compound & symmetry & system & theory & remark & result & measured \\
\hline
MgScZr & I4mm, tetragonal & - & PBEsol & - & heat of formation -0.04 eV/atom & - \\
Ti₇Sn₄(101̄1) & R3̄m, rhombohedral & 14.3 Å thick film & LDA & doubtful: it includes the strain energy of another functional's geometry & E_surf 1.85 J m⁻² & - \\
TaRu₃Ge₂(110) & P4/mmm, tetragonal & 8.5 Å thick film & PBEsol & - & E_surf 1.80 J m⁻² & - \\
TiGa₂F₈ & C2/m, monoclinic & - & HSE06 & - & a-axis length 8.425 Å; b-axis lattice constant 6.879 Å; lattice parameter c 5.185 Å; density 3.751 g/cm^3; mean nearest-neighbour (NN) spacing 1.868 Å; lattice angle β of the conventional cell 91.07 deg & - \\
double perovskite La₂ZnTiO₆ & - & - & r2SCAN50 & - & calculated maximum gap around the Fermi energy 8.255 eV; calculated HOMO-LUMO energy gap ΔEHL 8.255 eV & band gap = 3.9 eV (powder, diffuse reflectance) \\
LaZrSi & P4/nmm, tetragonal & - & HSE06 & - & calculated band gap 0.00 eV & - \\
Sc₃Pd₂Zn₃(101̄0) & P6̄2m, hexagonal & 17.9 Å thick film & HISS+SOC & - & density of states within about 0.2 eV of the Fermi energy 0.547 states/eV per atom & - \\
AgCu5 & Cmmm & (010) surface, 10.9 Å film & r2SCAN & - & mean nearest-neighbour (NN) spacing 2.568 Å; slab thickness d between the centres of the outermost atoms 9.196 Å; minimum distance between any two atoms 2.514 Å & - \\
MnPdP(100) & P4/nmm, tetragonal & 7.3 Å thick film & HSE06 & - & E_vac − EF 4.45 eV & - \\
Ti₄Fe₄Co₃IrIn₄ & P4̄3m, cubic & - & PBEsol & - & heat of formation -0.26 eV/atom & - \\
CrPdAs(001) & Pnma, orthorhombic & 11.3 Å thick film & r2SCAN & - & net magnetization 1.09 μB/atom & - \\
Nb₄Co₃Ni₅ & Amm2, orthorhombic & - & PBEsol & - & density of states within about 0.4 eV of the Fermi energy 1.401 states/eV per atom; spin polarization ratio near the Fermi energy -1.04 %; maximum atom-resolved spin moment 0.459 μ_B; E_mix (ref. NbCo₂ and NbNi₂, both P63/mmc) 13.56 meV per atom & - \\
CdSnSb₂ & - & thin (110)-oriented layer, ~14 Å thick & vdW-DF3-opt2 & - & electron affinity (EA) 4.58 eV & - \\
CoPt₄Zn(110) & P4/mmm, tetragonal & 7.7 Å thick film & PET-OMat-S (machine-learned potential) & - & E_surf 1.85 J m⁻² & - \\
IrZn₂Ge(0001) & P6₃/mmc, hexagonal & 8.2 Å thick film & r2SCAN & - & density of states within about 0.2 eV of the Fermi energy 0.223 states/eV per atom & - \\
ordered Cd₀.₈Zn₀.₂S₀.₈Se₀.₂(112̄0) & R3m, rhombohedral & 6.1 Å thick film & HSE06 & - & calculated band gap 2.72 eV & - \\